With DFT-LDA, we obtain for cesium mercury arsenide (CsHg4As3) (space group #123) a DOS within ~0.2 eV of EF of 0.311 states/eV per atom. With PET-OMat-S (machine-learned potential), we obtain for RuCoNi (space group P3m1) a single-crystal elastic constant C44 of 99.91 GPa, a VRH Poisson's ratio of 0.266, a polycrystalline longitudinal sound velocity of 5.900 km s⁻¹, a polycrystalline transverse sound velocity of 3.330 km s⁻¹ and a Debye temperature from elastic constants of 481.3 K. With DFT-LDA, we obtain for indium gallium aluminum nitride (In2GaAlN4) (space group #156) (-0.5% biaxial strain in the (0001) plane) a conduction-band effective mass of 0.10 m_0. With GGA-PBE, we obtain for TiSiC2 (space group #186) (+1.6% biaxial strain in the (11-20) plane) (remark: doubtful) a mean electronic dielectric constant ε∞ of 12.90 and a zero-frequency electronic refractive index (directional average) of 3.592. Calculations on scandium cadmium indium oxide (ScCdInO4) (space group #160) with AM05 yield a conduction-band effective mass of 0.23 m_0. With GGA-PBE, we obtain for barium iron phosphide (BaFe2P4) (space group #70) a magnetic moment per atom of 0.0 μB/atom. With PBE+rVV10L, we obtain for calcium titanium oxide (CaTi2O5) (space group #59) (at 10 GPa) a conduction-band effective mass of 0.98 m_0. Calculations on lithium tantalum niobium oxide (Li2TaNbO6) (space group #38) (at 5 GPa) with PBE0@PBE yield a theoretical minimum direct energy gap of 6.145 eV. Calculations on Cd3F2Br2Cl2 (space group #69) (+1% uniaxial strain along [010]) with GGA-PBEsol yield a d_max from F to its first coordination shell of 2.115 Å and a mean lateral strain ε_lat of -0.238 %. Calculations on 1T-Li2MnO2 (+1.5% uniaxial strain along [0001], other dimensions held) with SCAN yield a magnetic moment per atom of 1.0 μB/atom. Calculations on a 2D sheet of GaSe (gallium monoselenide) (-1.5% uniaxial strain in its plane, at right angles to a shortest lattice vector) with MACE-MPA-0 (machine-learned potential) yield an E_strained − E_unstrained of 1.433 meV per atom and a uniaxial stress (tension positive) of -0.973 N/m. Calculations on 2H-WSSe (space group P63mc) with MACE-MPA-0+D3(BJ) (machine-learned potential) yield a compression modulus of 60 GPa. With AM05, we obtain for GeTi3O8 (space group #160) a theoretical minimum direct energy gap of 3.546 eV. Calculations on PdFe2 (space group Fmmm) with GGA-PBEsol yield a DOS within ~0.2 eV of EF of 0.864 states/eV per atom, an average Fermi velocity of 3.368 10⁵ m/s, a spin polarisation near the Fermi level of -60.72 % and a max. atomic spin moment ms of 2.856 μ_B. Calculations on CdGe2I6 (space group #164) (+3% biaxial strain in the (0001) plane, other dimensions held) with rev-vdW-DF2 yield a conduction-band effective mass of 0.30 m_0. With GGA-PBEsol, we obtain for NbRe3 intermetallic (space group #10) a theoretical band gap Eg of 0.0 eV. Calculations on LiO (dilithium peroxide) (space group #189) with PET-OMat-S (machine-learned potential) yield an atomic volume of 8 Å3/atom. In experiments on LiO (P63/mmc), the volume is 8.47 Å³/atom (diffraction). Calculations on RbCd4As3 (space group R-3m) (+2% biaxial strain in the (0001) plane) with GGA-PBE yield a unit-cell parameter a of 4.653 Å, a lattice constant c of 37.08 Å, a theoretical density of 5.446 g/cc, a mean distance to the closest neighbouring atom of 2.836 Å, a d_min(As–first shell) of 2.671 Å and a d_max from As to its first coordination shell of 3.197 Å. In experiments on unstrained RbCd4As3 (R-3m), a = 4.475, c = 36.946 Å (200 K, diffraction). Calculations on TaN (space group P-62m) (+3% biaxial strain in the (0001) plane) with GGA-PBEsol yield a lattice strain perpendicular to the (0001) planes of -1.298 %. Calculations on NbH (space group I4/mmm) with r2SCAN meta-GGA yield a unit-cell parameter a of 3.209 Å, a lattice constant c of 3.909 Å, a theoretical density of 7.750 g/cc, a mean distance to the closest neighbouring atom of 1.955 Å, a d_min(H–first shell) of 1.955 Å and a d_max from H to its first coordination shell of 1.955 Å. As measured, NbH (phase not stated) has a density of 7.6 g/cm³. Calculations on Ba2SbI (space group #123) (+0.8% biaxial strain in the (001) plane) with revPBE+D3(BJ) yield a DOS within ~0.2 eV of EF of 0.096 states/eV per atom, an E_strained − E_unstrained of 0.999 meV per atom and an average of the two in-plane principal stresses (tension taken as positive) of 0.504 GPa. Calculations on a 2D sheet of hafnium titanium selenide (Hf3TiSe8) (+1% uniaxial strain in its plane, at right angles to a shortest lattice vector) with GLLB-SC yield a conduction-band effective mass of 0.49 m_0. Calculations on strontium manganese nickel oxide (Sr2MnNiO6) (space group #123) with GGA-PBEsol yield an atomic volume of 11 Å3/atom. With SevenNet-0 (machine-learned potential), we obtain for strontium hafnium titanium oxide (Sr2HfTiO6) (space group #38) a min. optical phonon freq. at Γ (imag. as negative) of 69.04 1/cm. Calculations on titanium molybdenum nitride (TiMoN2) (space group #187) with GGA-PBE yield a DOS within ~0.2 eV of EF of 0.576 states/eV per atom and an average Fermi velocity of 2.697 10⁵ m/s. With DFT-LDA, we obtain for lithium zinc tin sulfide (Li2ZnSnS4) (space group #121) (+1.5% uniaxial strain along [100]) an atomic volume of 20 Å3/atom. Calculations on Mg2Cd intermetallic (space group #225) with GGA-PBEsol yield a DOS within ~0.2 eV of EF of 0.488 states/eV per atom, an average Fermi velocity of 9.442 10⁵ m/s, a direction-averaged Drude plasma frequency of 7.180 eV and a ⟨ρλ⟩ (orientational average) of 9.955 10⁻¹⁶ Ω m². Calculations on lanthanum carbide (LaC6) (space group #194) with MACE-MPA-0 (machine-learned potential) yield an atomic volume of 11 Å3/atom. With GGA-PBEsol, we obtain for Ge3Si3N8 (space group #5) an arithmetic mean of the Voigt and Reuss shear moduli of 121.2 GPa and a Young's modulus E in the Hill approximation of 308.9 GPa. With GGA-PBEsol, we obtain for a sheet of WMoTe4 (-1% uniaxial strain along a shortest lattice vector) a unit-cell parameter a of 3.388 Å, a unit cell dimension b of 6.286 Å, a mean distance to the closest neighbouring atom of 2.722 Å, a thickness t measured between outermost atomic centres of 4.143 Å, a d_min(W–first shell) of 2.684 Å and a d_max from W to its first coordination shell of 2.835 Å. Calculations on InAlB2P4 (space group #160) with PET-MAD-S 1.6 (machine-learned potential) (remark: without LO-TO splitting) yield a maximum zone-center phonon frequency (no LO-TO splitting) of 748 1/cm. With GGA-PBEsol, we obtain for PVO4 (space group Cmmm) (+2.4% biaxial strain in the (001) plane, other dimensions held) a magnetic moment per atom of 0.0 μB/atom.